DFT results

* Ga4SnS7 in Pc: optB88-vdW energy of formation -0.71 eV per atom
* 413 MAX phase AlTi4N3: rev-vdW-DF2 energy of formation -1.62 eV per atom
* tetragonal CsAuBr3 perovskite in I4/mmm, tetragonal: BLYP energy of formation -0.97 eV per atom
* tetragonal SnO: HSEsol energy of formation -1.28 eV per atom [measured: formation enthalpy -280.7 kJ/mol (298 K)]
* half-Heusler ZrNiSn: MACE-MPA-0 (a learned potential that was trained on PBE), at its own relaxed structure and not DFT's energy of formation -0.68 eV per atom
* orthorhombic WTe2: PBE0 energy of formation -0.17 eV per atom [measured: formation enthalpy -38 kJ/mol, or -0.131 eV/atom (single crystal, 298.15 K, fluorine combustion calorimetry)]
* Fe3Al2Si3O12 garnet: HSEsol energy of formation -2.64 eV per atom [measured: formation enthalpy -2.7262 eV/atom (almandine, 298 K)]
* B2 HfCo in Pm-3m: vdW-DF3-opt2 energy of formation -0.41 eV per atom [measured: formation enthalpy -95 kJ/mol (experimental value quoted from Guo and Kleppa)]
* K2NiF4-type Sr2RuO4: HSE06 energy of formation -2.18 eV per atom
* PdGa in P213: r²SCAN energy of formation -0.66 eV per atom [measured: formation enthalpy -143.2 kJ/mol (powder, direct synthesis calorimetry)]
* Y2C electride in R-3m: PBEsol energy of formation -0.33 eV per atom
* 1T-NiTe2 in P-3m1, trigonal: PBE energy of formation -0.22 eV per atom [measured: formation enthalpy -21 kcal/mol, or -0.304 eV/atom (298 K)]
* D023 HfAl3 in I4/mmm, tetragonal: vdW-DF3-opt2 energy of formation -0.41 eV per atom [measured: formation enthalpy -148 kJ/mol (give or take 0.021, at 300 K, by direct drop calorimetry)]
* orthorhombic TlPbI3 in Cmcm, orthorhombic: PBE+D3 (remark: D3 may have made this false) energy of formation -0.64 eV per atom
* RbY(TeO3)2 in Pnma: r²SCAN0 energy of formation -2.02 eV per atom
* hexagonal In2BP3O12 in P63/m, hexagonal: PBE+D3 energy of formation -2.12 eV per atom
* B11 TiAu in P4/nmm, tetragonal, on the r2SCAN structure: RPA (remark: from hcp Ti) energy of formation -0.44 eV per atom
* orthorhombic ZnSb in Pbca: r²SCANh energy of formation -0.10 eV per atom [measured: formation enthalpy -15 kJ/mol (298 K, thermochemical tables)]
* double perovskite Ca2InNbO6: PBEsol energy of formation -2.71 eV per atom
* rhombohedral TlBiTe2 in R-3m, rhombohedral: r²SCAN0 energy of formation -0.37 eV per atom
* α-NaVO3: LDA energy of formation -2.52 eV per atom [measured: formation enthalpy -1148 kJ/mol (298 K, Barin's thermochemical tables)]
* zircon-type LuVO4 in I41/amd: r²SCAN+D4 energy of formation -3.29 eV per atom
* tetragonal GdRh2Si2 in I4/mmm, tetragonal: r²SCANh energy of formation -1.26 eV per atom
* tetragonal Ni2B in I4/mcm, tetragonal: BEEF-vdW, with its ensemble's spread energy of formation -0.25 eV per atom [measured: formation enthalpy -63.8 kJ/mol (tetragonal, 298 K)]